Formula  Space group  Case  Functional  Result  measured
CuHg2BS4  I-4  (100) surface, 5.4 Å film  HSE12+SOC  calculated smallest direct gap 3.367 eV  -
Na4HgP2(11-20) surface  R-3m  slab thickness = 9.9 Å  PBEsol  calculated smallest direct gap 0.850 eV  -
Rb3TaSe2Po2(1 1 0) surface  Fmm2  slab thickness = 8.5 Å  HSE12  calculated smallest direct gap 2.644 eV  -
Sc2Ge2Te5  Cm  -  HSE06  calculated smallest direct gap 1.526 eV  -
ordered In0.5Ga0.5P0.75As0.25(11-20) surface  P3m1  slab thickness = 8.0 Å  PBEsol  calculated smallest direct gap 1.544 eV  -
SiSn  Fmmm  (001) surface, 5.5 Å film, hydrogen-capped  HSE06  calculated smallest direct gap 1.422 eV  -
MgPb3S2Se2(11-20) surface  R3m  slab thickness = 8.2 Å  HISS+SOC  calculated smallest direct gap 2.036 eV  -
ordered Cd0.5Hg0.5S0.5Se0.5(1 0 0) surface  Pmn21  slab thickness = 4.2 Å  HSE06  calculated smallest direct gap 2.655 eV  -
TlInSe  -  (100) film, about 11 Å thick (on the ordered crystal's own axes), with Cs for the outermost Tl  PBEsol  calculated smallest direct gap 0.387 eV  -
Pb3Se2Te  P-3m1  -  PBEsol  calculated smallest direct gap 0.338 eV  -
K2Pt(1 1 0) surface  Fm-3m  slab thickness = 10.6 Å  HSE06  calculated smallest direct gap 2.043 eV  -
ordered Mg0.5Cd0.5S(11-20) surface  R3m  slab thickness = 10.2 Å  r2SCAN+D3(BJ)-ATM  calculated smallest direct gap 2.672 eV  -
Rb2MgCl2I2(1 0 0) surface  I4/mmm  slab thickness = 5.1 Å  HISS+SOC  calculated smallest direct gap 4.803 eV  -
CsLiTlBi  R3m  -  HSE12  calculated smallest direct gap 1.156 eV  -
CuBiSF2(1 1 0) surface  Cmcm  slab thickness = 11.0 Å  HISS+SOC  calculated smallest direct gap 3.610 eV  -
lanthanum fluoride selenide(11-20) surface  P63/mmc  slab thickness = 6.3 Å  HSE06  calculated smallest direct gap 2.821 eV  bulk LaSeF (P63/mmc): band gap = 2.81 eV (powder, diffuse reflectance)
strontium nickelate(10-10) surface  P63mc  slab thickness = 13.9 Å  HSE06  calculated smallest direct gap 3.339 eV  -
ordered Mg0.25Hg0.25Zn0.5S(11-20) surface  R3m  slab thickness = 7.8 Å  r2SCAN  calculated smallest direct gap 2.295 eV  -
YCuO3(0 1 0) surface  Pbcm  slab thickness = 18.2 Å  HSE06  calculated smallest direct gap 2.377 eV  -
ordered Zr0.5Ti0.5S2  P2/m  2D slab, 1 layer thick  HSE06+D3  calculated smallest direct gap 1.304 eV; hole mass (harmonic mean over directions) 0.225 m_e  -
A-type lanthana(10-11) surface  -  slab thickness = 8.9 Å  r2SCAN  calculated smallest direct gap 1.644 eV  La2O3 (C-form, Ia-3): optical gap = 5.6 eV (film, onset of strong absorption, UV absorption edge)
Sn4PtS9Se  Cm  sheet, 1 layer  HISS  calculated smallest direct gap 2.769 eV  -
YScInN3  P4/nmm  (001) surface, 13.9 Å film  HSE06  calculated smallest direct gap 1.479 eV  -
ordered Ga0.5Al0.5Se0.5S0.5  P-3m1  2D slab, 1 layer thick  HISS  calculated smallest direct gap 4.009 eV  -
potassium difluoroiodate(1 0 0) surface  Pca21  slab thickness = 8.3 Å  r2SCAN+D4  calculated smallest direct gap 4.649 eV  -
Sn3Pt2S10  C2/m  2D slab, 1 layer thick  HSE06+D3(BJ)  calculated smallest direct gap 2.595 eV; hole mass (harmonic mean over directions) 0.574 m_e  -
Cd2ZnTe3(0 1 0) surface  Cc  slab thickness = 6.7 Å  WC  calculated smallest direct gap 1.729 eV  -
K2Mg2Si2O7(10-10) surface  P-31m  slab thickness = 13.2 Å  sX-LDA  calculated smallest direct gap 4.688 eV  -
alpha-cristobalite germania(1 0 0) surface  P41212  slab thickness = 10.0 Å  TM  calculated smallest direct gap 3.549 eV  bulk GeO2 (rutile, P42/mnm): optical gap = 5.35 eV (direct-allowed transition)
Ge3SiC  Cm  (010) surface, 3.7 Å film  r2SCAN  calculated smallest direct gap 0.999 eV  -
tristrontium dibismuthide(11-20) surface  P-3m1  slab thickness = 5.6 Å  HSEsol  calculated smallest direct gap 0.827 eV  -
YAuO2(10-10) surface  P63/mmc  slab thickness = 6.1 Å  HSE06@PBE  calculated smallest direct gap 3.768 eV  -